InVO4 (I41/a) / r2SCAN / calculated direct gap E_g,dir: 2.107 eV
Mg7SnO8 (R-3m, rhombohedral) / HSE06 / calculated direct gap E_g,dir: 1.290 eV / hole effective mass (harmonic mean over directions): 0.952 m0
SnTiO4 (Cc, monoclinic) / SCAN / calculated direct gap E_g,dir: 4.497 eV
HfSe2 (R-3m) / PBEsol0 / calculated direct gap E_g,dir: 2.826 eV [experimental value: HfSe2 (1T, P-3m1): smallest direct gap = 2.02 eV (reflectivity)]